DFT results

With DFT-PBEsol, we obtain for a (100)-oriented surface of tetragonal YCuSb2 [P4/nmm, no. 129] a surface energy of 0.97 J m⁻².
With DFT-r2SCAN, we obtain for L21 Co2MnSi a formation energy of -0.49 eV per atom. Experiment gives it a formation enthalpy of -169.6 kJ/mol (powder, 298 K, high-temperature direct synthesis calorimetry).